Simulation summary

| Crystal | Space group | Case | Theory | Volume in RPBE [Å³ per atom] | Formation energy in RPBE [eV per atom] | expt. |
|---|---|---|---|---|---|---|
| strontium tantalum oxide (SrTa2O6) | P4/mmm | compare: structure | RPBE | 14.27 | -2.833 | SrTa2O6 (Pnma): volume = 13.12 Å³/atom (diffraction) |